Formula & Symmetry & Case & Theory & Remark & Result & experiment \\
\hline
ordered Mg0.75Zn0.25O & Pmm2 & - & GGA-PBEsol & - & lattice constant a 3.492 Å; length of lattice vector b 4.231 Å; c-axis lattice parameter 6.025 Å; ρ_calc 3.774 g cm⁻³; mean nearest-neighbour (NN) spacing 2.007 Å; shortest O nearest-neighbour distance 2.000 Å & - \\
As2Sb2SeTe5 & Pm & - & r²SCAN+D3(BJ) & doubtful & calculated direct band gap 0.199 eV & - \\
Hf3N2O3 & Cmc2_1 & - & GGA-PBE & - & volume 14.3 Å³ per atom & - \\
Ba2SrTi3O9 & Cmmm & at 10 GPa & GGA-PBE & - & electron effective mass m* 0.55 m₀ & - \\
LiInIr4O8 & F-43m & +2% biaxial strain in the (001) plane & GGA-PBEsol & - & calculated bandgap energy 0.00 eV & - \\
ordered AlP0.8As0.2 & Cm & - & PET-OMAD-S (machine-learned potential) & - & minimum optical phonon frequency ω_min at the Γ point (imaginary modes negative) 89.00 cm⁻¹ & - \\
InGaSSe & - & ultrathin sheet & WC & - & calculated direct band gap 1.270 eV & - \\
anatase titanium dioxide & - & - & GGA-PBEsol & - & ρ_calc 3.901 g cm⁻³; mean nearest-neighbour (NN) spacing 1.929 Å; lattice constant a 3.773 Å; c-axis lattice parameter 9.552 Å; closest interatomic contact involving titanium 1.929 Å & density 3830 kg/m³ (anatase), a = 3.784, c = 9.507 Å (anatase) \\
rock-salt GaN & Fm-3m & - & HSE06@PBE & - & calculated direct band gap 3.436 eV & GaN (hexagonal, P63mc): band gap 3.4 eV \\
C & Fd-3m & - & revTPSS & without LO-TO splitting & highest phonon wavenumber at q = 0 (without LO–TO splitting) 1301 cm⁻¹ & highest zone-centre phonon 1332 cm⁻¹ (diamond, single crystal, Raman) \\
GaAlNP & P3m1 & - & PET-OMAD-S (machine-learned potential) & - & volume 15.2 Å³ per atom & - \\
ZrWN2 & R-3m & - & WC & - & DOS near EF (about ±0.2 eV) 0.474 states/eV per atom; average vF 6.079 10⁵ m/s & - \\
LaIn2N3 & P-3m1 & - & r²SCAN+rVV10+SOC & - & electron effective mass m* 0.16 m₀ & - \\
Ca2WCrO6 & P21/c & - & PBE+U & - & magnetization M 0.40 μ_B/atom & - \\
AgIn3O2 & R-3m & - & MACE-MPA-0 (machine-learned potential) & - & volume 22.1 Å³ per atom & - \\
Fe7Co4Ni3 & P4/mmm & at 8 GPa & GGA-PBEsol & - & magnetization M 1.96 μ_B/atom & - \\
cubic perovskite barium titanate & - & +0.5% axial strain in the [110] direction & r2SCAN meta-GGA & without LO-TO splitting & highest phonon wavenumber at q = 0 (without LO–TO splitting) 472 cm⁻¹ & unstrained BaTiO3 (P4mm): highest zone-centre phonon 515 cm⁻¹ (single crystal, Raman) \\
Fe2PtNi & Pmm2 & - & EAM (force field) & - & volume 11.7 Å³ per atom & - \\
CuCrTe2 & P-4m2 & -1% uniaxial strain along [100] & GGA-PBEsol & - & magnetization M 0.75 μ_B/atom & - \\
TaC2 & P6/mmm & on the lattice of TaB2 & GGA-PBEsol & - & DOS near EF (about ±0.2 eV) 0.484 states/eV per atom; average vF 7.909 10⁵ m/s & - \\
rock-salt scandium nitride & Fm-3m & - & GGA-PBE & - & volume 11.5 Å³ per atom & volume 10.94 Å³/atom (diffraction) \\
K3ZnH5 & I4/mcm & biaxial ε∥ = +1.5%, (100) plane & PET-OMat-S (machine-learned potential) & - & energy relative to the unstrained structure 0.827 meV per atom; mean in-plane stress (negative in compression) 0.487 GPa & - \\
YSc2InN4 & P2/m & - & GGA-PBEsol & - & directional harmonic mean hole mass ⟨1/mh*⟩⁻¹ 0.396 m₀ & - \\
Si2CN4 & Aea2 & (001) plane strained biaxially by +3.6%, remaining dimensions unchanged & GFN1-xTB (tight binding) & doubtful & directional harmonic mean hole mass ⟨1/mh*⟩⁻¹ 2.536 m₀ & - \\